DFT results

HSE06+D3(BJ) gives Br at the Se position (BrSe) (site 3 of 3) in ordered GaSe0.75S0.25 (No. 26) (1/12 substitution) a calculated widest gap near the Fermi level of 1.101 eV and a calculated gap between filled and empty levels of 0.000 eV.
hybrid DFT (HSE06) predicts that ordered In0.5Ga0.5P0.25As0.75 (No. 115) has a calculated widest gap near the Fermi level of 0.958 eV and a calculated gap between filled and empty levels of 0.958 eV.
hybrid DFT (HSE06) gives As at the P position (AsP) (8-fold site) in K2P3 (No. 69) (doped with 8.33% arsenic) a calculated widest gap near the Fermi level of 1.279 eV and a calculated gap between filled and empty levels of 1.279 eV.
r2SCAN50 predicts that RbCN5O2 (No. 1) has a calculated widest gap near the Fermi level of 7.586 eV and a calculated gap between filled and empty levels of 7.586 eV.
BEEF-vdW gives Cd at the Bi position (CdBi) (site 1 of 2) in InBi3Te6 (No. 36) (1/12 substitution) a calculated widest gap near the Fermi level of 0.257 eV and a calculated gap between filled and empty levels of 0.000 eV.
hybrid DFT (HSE06) gives Hf substituting for Y in Y3ScO6 (R-3) (1 in 12) a calculated widest gap near the Fermi level of 4.555 eV, a calculated gap between filled and empty levels of 1.194 eV, a net spin moment of the cell of 1 μB and a largest spin moment on one atom of 0.143 μB.
HSEsol predicts that a neutral Fe-on-S antisite defect (FeS) in FeRbS2O8 (No. 147) (36 atoms per supercell) (remark: not the ground state) has a calculated widest gap near the Fermi level of 3.019 eV, a calculated gap between filled and empty levels of 3.019 eV, a net spin moment of the cell of 17 μB and a largest spin moment on one atom of 4.188 μB.
r2SCAN+D3(BJ) gives Ni at the Cu position (NiCu) in CuAu-ordered copper aluminium diselenide (1/8 substitution) a calculated widest gap near the Fermi level of 1.158 eV and a calculated gap between filled and empty levels of 0.000 eV. As measured, undoped CuAlSe2 (I-42d) has a band gap of 2.67 eV (295 K).
DFT (PBEsol) predicts that KYSiS4 (P21) has a calculated widest gap near the Fermi level of 2.678 eV and a calculated gap between filled and empty levels of 2.678 eV.
DFT (PBEsol) gives Cd substituting for Be in wurtzite BeO (P63mc) (1 in 18) a calculated widest gap near the Fermi level of 5.173 eV and a calculated gap between filled and empty levels of 5.173 eV. In experiments on undoped BeO (P63mc), the band gap is 10.5 eV.
hybrid DFT (HSE06) gives PdMnO4 (No. 14) a calculated widest gap near the Fermi level of 1.324 eV, a calculated gap between filled and empty levels of 1.324 eV and a largest spin moment on one atom of 2.660 μB.
vdW-DF-cx gives Bi at the Hg position (BiHg) in HgK2SiTe4 (No. 121) (1/4 substitution) a calculated widest gap near the Fermi level of 0.991 eV and a calculated gap between filled and empty levels of 0.000 eV.
DFT (r2SCAN) predicts that Co substituting for Zn in zinc-blende ZnS (F-43m) (12.5% Co) has a calculated widest gap near the Fermi level of 1.547 eV and a calculated gap between filled and empty levels of 1.547 eV. In experiments on undoped ZnS (sphalerite, F-43m), the band gap is 3.6 eV.
HSE06+D3(BJ) gives a neutral Se-on-S antisite defect (SeS) (site 2 of 2) in ordered Hf0.75Zr0.25S0.5Se1.5 (No. 156) (36 atoms per supercell) a calculated widest gap near the Fermi level of 0.976 eV and a calculated gap between filled and empty levels of 0.976 eV.
hybrid DFT (HSE06) predicts that Br at the Cl position (BrCl) (next to 5 Ag and 1 Na) in Ag2NaCl3 (No. 139) (1/15 substitution) has a calculated widest gap near the Fermi level of 2.766 eV and a calculated gap between filled and empty levels of 2.766 eV.
HSE06+D3(BJ) gives HfPtS2Se2 (P3m1) a calculated widest gap near the Fermi level of 0.516 eV and a calculated gap between filled and empty levels of 0.516 eV.
SOGGA11-X predicts that a neutral vacant Sn site (VSn) in Sr2SbSnAs (No. 2) (30 atoms per supercell) has a calculated widest gap near the Fermi level of 2.055 eV and a calculated gap between filled and empty levels of 2.055 eV.
hybrid DFT (HSE06) predicts that a neutral vacant P site (VP) (site 3 of 6) in AlGa2P3 (No. 8) (36 atoms per supercell) (remark: doubtful: a missing or small moment may come from starting with too little spin, or none) has a calculated widest gap near the Fermi level of 1.494 eV, a calculated gap between filled and empty levels of 0.000 eV, a net spin moment of the cell of 0.000 μB and a largest spin moment on one atom of 0.000 μB.
DFT-LDA gives Pb at the Ga position (PbGa) in Al4Ga2AsSb5 (No. 25) (1/8 substitution) a calculated widest gap near the Fermi level of 0.212 eV and a calculated gap between filled and empty levels of 0.000 eV.
hybrid DFT (HSE06) gives Sb at the Os position (SbOs) in OsK2Cs2O4 (No. 12) (1/4 substitution) a calculated widest gap near the Fermi level of 1.016 eV, a calculated gap between filled and empty levels of 0.805 eV, a net spin moment of the cell of 7 μB and a largest spin moment on one atom of 1.004 μB.
hybrid DFT (HSE06) predicts that C at the N position (CN) (site 4 of 4) in GaIn5N6 (No. 146) (1/12 substitution) has a calculated widest gap near the Fermi level of 0.602 eV and a calculated gap between filled and empty levels of 0.000 eV.
hybrid DFT (HSE06) gives a neutral Se-on-S antisite defect (SeS) (site 2 of 2) in Pb7S3Se4 (No. 12) (42 atoms per supercell) a calculated widest gap near the Fermi level of 0.772 eV and a calculated gap between filled and empty levels of 0.772 eV.
HISS gives FeLiO3 (No. 1) (remark: not the ground state) a calculated widest gap near the Fermi level of 2.898 eV, a calculated gap between filled and empty levels of 2.898 eV and a largest spin moment on one atom of 2.783 μB.
hybrid DFT (HSE06) predicts that F substituting for O in FrCuO (Cmcm) (25% F) has a calculated widest gap near the Fermi level of 1.620 eV and a calculated gap between filled and empty levels of 0.000 eV.
DD-PBE0 gives Pb at the B position (PbB) in CuBC4N4 (copper(I) tetracyanoborate) (No. 215) (1/4 substitution) a calculated widest gap near the Fermi level of 2.923 eV, a calculated gap between filled and empty levels of 1.884 eV, a net spin moment of the cell of 1 μB and a largest spin moment on one atom of 0.801 μB.
hybrid DFT (HSE06) gives In7AlAs8 (R3m) a calculated widest gap near the Fermi level of 0.575 eV and a calculated gap between filled and empty levels of 0.575 eV.
hybrid DFT (HSE06) gives a neutral Cd-on-Zn antisite defect (CdZn) (site 1 of 3) in ordered Cd0.5Hg0.125Zn0.375Se (No. 8) (32 atoms per supercell) a calculated widest gap near the Fermi level of 1.353 eV and a calculated gap between filled and empty levels of 1.353 eV.
hybrid DFT (HSE06) gives SnBePAs (No. 24) a calculated widest gap near the Fermi level of 1.402 eV and a calculated gap between filled and empty levels of 1.402 eV.
M06-2X gives chalcopyrite magnesium silicon phosphide a calculated widest gap near the Fermi level of 3.939 eV and a calculated gap between filled and empty levels of 3.939 eV. Measurements on it find a band gap of 2.03 eV (chalcopyrite, 298 K, pseudodirect, E perpendicular to c, photoconductivity).
r2SCAN+D3(BJ) predicts that GaSe (gallium(II) selenide) (No. 187) has a calculated widest gap near the Fermi level of 1.447 eV and a calculated gap between filled and empty levels of 1.447 eV. When it is measured, the band gap is 2.1 eV (layered bulk, photoluminescence).
GW (G₀W₀@PBEsol) predicts that ZrO2 (zirconium dioxide) (No. 137) has a calculated widest gap near the Fermi level of 5.604 eV and a calculated gap between filled and empty levels of 5.604 eV. Measurements on ZrO2 (P42/nmc) find a band gap of 5.8 eV (tetragonal).
hybrid DFT (HSE06) gives Zn2MgSSe2 (No. 8) a calculated widest gap near the Fermi level of 2.918 eV and a calculated gap between filled and empty levels of 2.918 eV.